Simulation summary

Crystal	Symmetry	Case	measured	Theory	Remark	Result
NbMnNiAl	F-43m	on the lattice of NbMnIrAl	-	r²SCAN+rVV10	-	density of states N(E) averaged over approximately EF ± 0.2 eV 1.236 states/eV per atom; Fermi velocity averaged over the Fermi surface 1.962 10⁵ m/s; spin polarisation near the Fermi level -53.45 %; maximum local spin moment 2.643 Bohr magnetons
intermetallic PuZn2	P6/mmm, #191	-	-	r²SCAN	-	formation energy -0.36 eV/atom
Ba3Ga3Si2SbO14	P321	-	-	TASK	-	E_onset (α = 10 μm⁻¹) 6.006 eV; reflectance R at λ = 589 nm 6.508 %; index of refraction at 589 nm 1.685; absorption index k at 589 nm 0.000; index of refraction at 193 nm 1.868; absorption index k at 193 nm 0.241
WMo3S4Se2Te2	P3m1, #156	P3m1 order with 8% unlike pairs	-	rev-vdW-DF2	-	E_rel (reference: P3m1 ordering, 0% unlike pairs) -1.269 meV per atom
SnZnSSe	P3m1, #156	-	-	rev-vdW-DF2	-	formation energy -0.51 eV/atom
intermetallic Pt3Ga2	P-3m1, #164	-	-	r²SCAN	-	mass per unit volume 14.32 g/cm^3; mean nearest-neighbour (NN) spacing 2.540 Å; unit-cell edge length a 4.295 Å; unit cell dimension c 5.258 Å; Pt-site bond distance averaged over the first neighbor shell 2.722 Å
intermetallic MnNi5	P-62m, #189	-2.25% biaxial strain in the (0001) plane, other dimensions held	-	HSE12s	doubtful	strain-induced change in total energy 37.68 meV per atom; mean biaxial stress (tension positive) -3.281 GPa
TiNiAl6	C2	-2.4% uniaxial strain along [100]	-	HSE	-	computed band gap Eg 0.00 eV
barium tungsten oxide (Ba2WO5)	Pnma, #62	+2.25% shear strain between [001] and [100]	unstrained Ba2WO5 (Pnma): band gap = 3.9 eV (powder, UV-vis diffuse reflectance)	CAM-B3LYP	-	computed band gap Eg 7.49 eV
niobium vanadium boride (NbV7B8)	C2, #5	+3% biaxial strain in the (001) plane	-	PET-MAD-S 1.6 (machine-learned potential)	-	mean atomic volume 9.8 A^3/atom
tungsten tantalum sulfide (WTaS4)	P-6m2, #187	-	-	LDA	-	density of states N(E) averaged over approximately EF ± 0.2 eV 0.397 states/eV per atom
VZrCN	R3m	-	-	GGA-PBEsol	without LO-TO splitting	highest optical phonon frequency at Γ 662 cm⁻¹